DFT (r2SCAN) gives MgCuInTe<sub>3</sub> (space group No. 8) (remark: doubtful) a directional harmonic mean hole mass ⟨1/m<sub>h</sub>*⟩⁻¹ of 0.302 m0. PBEsol+D3 gives LiH<sub>3</sub>SO (space group No. 12) (remark: doubtful) a directional harmonic mean hole mass ⟨1/m<sub>h</sub>*⟩⁻¹ of 1.671 m0. rVV10 gives a sheet of orthorhombic SiP2 (space group Pnma) (2 layers) a directional harmonic mean hole mass ⟨1/m<sub>h</sub>*⟩⁻¹ of 2.744 m0. DFT (r2SCAN) predicts that ordered Zn<sub>0.2</sub>Cd<sub>0.8</sub>S<sub>0.4</sub>Te<sub>0.6</sub> (space group No. 8) has a directional harmonic mean hole mass ⟨1/m<sub>h</sub>*⟩⁻¹ of 0.446 m0. hybrid DFT (HSE06) predicts that ordered Al<sub>0.25</sub>In<sub>0.5</sub>Ga<sub>0.25</sub>Te<sub>0.25</sub>Se<sub>0.25</sub>S<sub>0.5</sub> (space group No. 6) has a directional harmonic mean hole mass ⟨1/m<sub>h</sub>*⟩⁻¹ of 0.543 m0. rev-vdW-DF2 predicts that Rb2TeCl2Br4 (space group I4/m) has a directional harmonic mean hole mass ⟨1/m<sub>h</sub>*⟩⁻¹ of 1.422 m0. rVV10 predicts that a 2D sheet of Sn<sub>2</sub>HfF<sub>8</sub> (space group No. 12) (2-layer-thick film) (remark: doubtful) has a directional harmonic mean hole mass ⟨1/m<sub>h</sub>*⟩⁻¹ of 2.043 m0. r²SCAN+D3(BJ) gives ordered InGaSe<sub>2.5</sub>Te<sub>0.5</sub> (space group No. 8) a directional harmonic mean hole mass ⟨1/m<sub>h</sub>*⟩⁻¹ of 0.521 m0. PBEsol+SOC gives Cs3KH4S2Se2 (space group P1) a directional harmonic mean hole mass ⟨1/m<sub>h</sub>*⟩⁻¹ of 0.939 m0. r²SCAN+rVV10 predicts that a sheet of PdN2O6 (space group P21/c) (2 layers) (remark: doubtful) has a directional harmonic mean hole mass ⟨1/m<sub>h</sub>*⟩⁻¹ of 3.098 m0. HSE12s predicts that HfZr2S2Se4 (space group Cm) has a directional harmonic mean hole mass ⟨1/m<sub>h</sub>*⟩⁻¹ of 0.313 m0. DFT (PBEsol) predicts that Rb<sub>4</sub>Mg<sub>4</sub>BiAs<sub>3</sub> (space group No. 107) has a directional harmonic mean hole mass ⟨1/m<sub>h</sub>*⟩⁻¹ of 0.526 m0 and a ΔE<sub>mix</sub> vs. P4/nmm RbMgAs and P4/nmm RbMgBi of 15.28 meV per atom. DFT (PBEsol) predicts that Fr5BrClI3 (space group Cm) (remark: doubtful) has a directional harmonic mean hole mass ⟨1/m<sub>h</sub>*⟩⁻¹ of 1.575 m0. rev-vdW-DF2 predicts that Hf<sub>5</sub>ZrS<sub>2</sub>Se<sub>10</sub> (space group No. 1) has a directional harmonic mean hole mass ⟨1/m<sub>h</sub>*⟩⁻¹ of 0.302 m0 and a ΔE<sub>mix</sub> vs. P31m Zr<sub>3</sub>SSe<sub>5</sub> and P31m Hf<sub>3</sub>SSe<sub>5</sub> of 0.245 meV per atom. DFT (r2SCAN) predicts that ordered Hg<sub>0.2</sub>Zn<sub>0.8</sub>Se<sub>0.2</sub>Te<sub>0.8</sub> (space group No. 160) has a directional harmonic mean hole mass ⟨1/m<sub>h</sub>*⟩⁻¹ of 0.192 m0. GAM predicts that Li<sub>2</sub>Pb<sub>2</sub>S<sub>3</sub> (space group No. 12) has a directional harmonic mean hole mass ⟨1/m<sub>h</sub>*⟩⁻¹ of 0.830 m0. DFT (PBEsol) predicts that ordered K<sub>0.5</sub>Na<sub>1.5</sub>O (space group No. 74) (remark: doubtful) has a directional harmonic mean hole mass ⟨1/m<sub>h</sub>*⟩⁻¹ of 4.744 m0. GFN1-xTB (tight binding) predicts that ordered CuI<sub>0.25</sub>Cl<sub>0.75</sub> (space group No. 215) has a directional harmonic mean hole mass ⟨1/m<sub>h</sub>*⟩⁻¹ of 1.949 m0, a VRH shear modulus G of 14.11 GPa, a Hill-averaged Young's modulus of 39.12 GPa, an ω<sub>max</sub>(Γ) of the simulation cell of 237.8 cm⁻¹, a ΔE<sub>mix</sub> vs. F-43m CuI and F-43m CuCl of 10.08 meV per atom and a Hill-averaged Poisson ratio of 0.386. r²SCAN+rVV10 predicts that Na<sub>4</sub>AgI<sub>5</sub> (space group No. 166) has a directional harmonic mean hole mass ⟨1/m<sub>h</sub>*⟩⁻¹ of 1.071 m0. hybrid DFT (HSE06) predicts that Hg<sub>2</sub>GeTe<sub>4</sub> (space group No. 42) has a directional harmonic mean hole mass ⟨1/m<sub>h</sub>*⟩⁻¹ of 0.205 m0. In experiments on Hg2GeTe4 (I-4), the hole mass is 0.21 m_e (polycrystal, 323 K, density-of-states mass from Seebeck and Hall data). DFT (r2SCAN) predicts that FrNa<sub>2</sub>P (space group No. 59) has a directional harmonic mean hole mass ⟨1/m<sub>h</sub>*⟩⁻¹ of 1.246 m0. DFT (r2SCAN) gives BiGaO<sub>3</sub> (space group No. 14) a directional harmonic mean hole mass ⟨1/m<sub>h</sub>*⟩⁻¹ of 1.799 m0. DFT (PBEsol) gives RbTlAu2I4 (space group I222) (remark: doubtful: two programs disagree under PBEsol) a directional harmonic mean hole mass ⟨1/m<sub>h</sub>*⟩⁻¹ of 2.167 m0. TASK predicts that NaCuZnSnS4 (space group I-4) has a directional harmonic mean hole mass ⟨1/m<sub>h</sub>*⟩⁻¹ of 0.852 m0.